DFT results

We ran PBE+D3(BJ) on rock salt InTe (-3% [001] uniaxial strain) and found that its volume per atom is 29.4 Å³ per atom. As measured, unstrained InTe (Fm-3m) has a volume of 29.22 Å³/atom (diffraction).